r²SCAN+rVV10 gives C14H6Br4F4I2N6 (P-1, No. 2) a volume per atom of 14.6 Å³/atom. In the lab, C14H6Br4F4I2N6 (P-1) shows a volume of 15.10 Å³/atom (120 K, diffraction). HSE06 hybrid DFT predicts that Al2VO7B2 (R32, No. 155) has a magnitude of the largest V magnetic moment within atomic spheres of 2.33 μ_B. r2SCAN meta-GGA gives Pt5Si (C2/m, No. 12) a 5d-projected electron count per Pt site in the occupied bands of 9.0, an occupied Pt 5d band centre relative to EF of -3.49 eV, a 3p-projected electron count per Si site in the occupied bands of 2.7 and an occupied Si 3p band centre relative to EF of -5.60 eV. r²SCAN + SOC gives CeSrCs2O4 (P2/m, No. 10) a spin splitting ΔEVB of 0.00 meV, a k-linear spin-splitting coefficient of the valence band of 0.00 eV Å, a conduction band spin-splitting energy of 0.00 meV and a linear spin-splitting coefficient of the conduction band of 0.00 eV Å. r2SCAN meta-GGA gives Hf3Ni2Zn9 (Immm) a bare conduction-electron plasma energy Ep of 3.96 eV, a minimum principal-axis bare plasma energy ħω_p,min of 3.00 eV, a lowest bulk plasmon energy of 15.19 eV, a quasi-static Q_LSPR (−ε1/ε2) at 633 nm of 0.27, a solar absorptance αs (opaque) of 40 % and a luminous transmittance of a 10 nm thick film of 31 %. r2SCAN meta-GGA gives BeZnS2 (Pna2_1, No. 33) an electron effective mass me* along the b direction of 0.36 m0, an electron mass parallel to the c-axis of 0.40 m0 and an electron effective mass along the a axis of 1.8 m0. r2SCAN meta-GGA gives BiAuPd4 (C2/m, No. 12) a main component Vzz of the EFG tensor at Bi of 29.2 ×10²¹ V/m², a quadrupole asymmetry parameter for bismuth of 0.45, a Bi NQCC (absolute value) of 298 MHz and a highest Bi NQR frequency of 48.8 MHz. r²SCAN+rVV10 predicts that C22H34I6N2Pd2 (P-1, No. 2) has a volume per atom of 11.7 Å³/atom. r2SCAN meta-GGA predicts that Zr2La2O5Se2 (I4/mmm, No. 139) has an Eg (r2SCAN, no SOC) of 2.25 eV. r2SCAN meta-GGA gives EuCuTeO6 (P-31c) a ΔHf of -1.61 eV per atom. r2SCAN meta-GGA gives TmLiSiO4 (Pnma, No. 62) a main component Vzz of the EFG tensor at Li of -0.062 ×10²¹ V/m², a quadrupole asymmetry parameter for lithium of 0.99, a Li NQCC (absolute value) of 0.060 MHz, a highest Li NQR frequency of 0.035 MHz, a main component Vzz of the EFG tensor at Si of -2.70 ×10²¹ V/m² and a quadrupole asymmetry parameter for silicon of 0.80. r²SCAN+U predicts that BaMn2O9P2 (C2, No. 5) has a 5p-projected electron count per Ba site in the occupied bands of 6.0, a DOS-weighted average of E − E_VBM over occupied Ba 5p states of -10.92 eV, a 3d-projected electron count per Mn site in the occupied bands of 4.9, a DOS-weighted average of E − E_VBM over occupied Mn 3d states of -3.43 eV, a 3p-projected electron count per P site in the occupied bands of 1.0 and a DOS-weighted average of E − E_VBM over occupied P 3p states of -5.74 eV.